Computed values

When hexagonal SrMnO₃ (#194) is calculated with r2SCAN+U+rVV10 fit to orders, mean field, the molecular-field Néel point (fit to ordered spin states) is 276 K.
When KNaSiF₆ (#216) is calculated with r2SCAN, the average volume per atom is 14 Å³ per atom. In experiments on KNaSiF6 (Pnma), the volume is 13.94 Å³/atom (diffraction).